Simulation summary

AlN5Sc2Y2 in R3m
functional: PET-OMat-S (machine-learned potential)
cell volume per atom: 12.2 A^3/atom

GeSi2Sn in P3m1, under biaxial strain of +2.4% in the (11-20) plane
functional: SevenNet-l3i5 (machine-learned potential)
cell volume per atom: 25.2 A^3/atom

ZrSi3O8 in C2
functional: PBEsol
cell volume per atom: 17.9 A^3/atom

TiNiSi2 in P4/mmm
functional: r2SCAN
cell volume per atom: 12.5 A^3/atom

Au3Ba2O8Sb3 in R32, at 2.5 GPa
functional: MACE-MPA-0 (machine-learned potential)
cell volume per atom: 16.5 A^3/atom

Co3Ga2Mn3 in R-3m, under biaxial strain of +1.2% in the (0001) plane
functional: PBE
remark: doubtful
cell volume per atom: 12.4 A^3/atom

SrAl2ZrO6 in I-42m, at 10 GPa
functional: MACE-MPA-0 (machine-learned potential)
cell volume per atom: 10.0 A^3/atom

HfLa2N2S2 in P-6m2
functional: MACE-MPA-0 (machine-learned potential)
cell volume per atom: 20.3 A^3/atom

AuCs in Pm-3m
functional: PBE
cell volume per atom: 41.8 A^3/atom
experiment: volume 38.71 Å³/atom (diffraction)

O5Ta2 in Pmmn, under biaxial strain of -2% in the (100) plane
functional: CHGNet 0.3.0+D3(BJ) (machine-learned potential)
cell volume per atom: 13.7 A^3/atom
experiment: unstrained O5Ta2 (Pmmm): volume 12.73 Å³/atom (diffraction)

InGaAs2 in P3m1
functional: PBE
cell volume per atom: 26.7 A^3/atom

B1 LaP
functional: PBE
cell volume per atom: 27.9 A^3/atom
experiment: volume 27.34 Å³/atom (diffraction)

AgNiPt2 in R-3m
functional: PBEsol
cell volume per atom: 14.3 A^3/atom

In8LaMn4 in I4/mmm
functional: PBEsol
cell volume per atom: 19.6 A^3/atom

CsCl-type RuTi
functional: PBE
cell volume per atom: 14.7 A^3/atom
experiment: volume 14.47 Å³/atom (diffraction)

O4TiW in I-4m2, at 5 GPa
functional: MACE-MPA-0 (machine-learned potential)
remark: doubtful: it relaxed to a cell whose proportions differ from the given one's by over 8%
cell volume per atom: 12.2 A^3/atom